crystal  space group  system  experiment  functional  result
PtC2O4  P21/c  -  -  r2SCANh  computed smallest direct gap 2.564 eV; median energy of optical excitations 8.002 eV
ScAuO2  R-3m  -  -  HSE  computed smallest direct gap 2.952 eV; harmonic mean of the directional hole effective masses 0.397 m0
Ag2GeSTe2  Cmc2_1  under uniaxial strain of -1.6% in the [100] direction  -  HSE  computed smallest direct gap 0.868 eV; median energy of optical excitations 3.685 eV
V2Sr3O8  C2  -  V2Sr3O8 (R-3m): band gap 3.45 eV (powder, 295 K, UV-visible diffuse reflectance)  DD-r2SCANH  computed smallest direct gap 6.537 eV
SnTeS4  P-1  +0.5% biaxial strain in the (100) plane  -  revM11  computed smallest direct gap 5.991 eV
BaSb3  P2_1/c  -  -  Hartree-Fock  computed smallest direct gap 5.467 eV
La4SiGeBr4  P2/m  +1.2% shear deformation between [100] and [010]  -  r2SCAN+D3(BJ)  computed smallest direct gap 0.550 eV
CuLaOS  P4/nmm  -  band gap 3.1 eV (ZrCuSiAs type, direct)  GW (G0W0@HSE06)  computed smallest direct gap 3.061 eV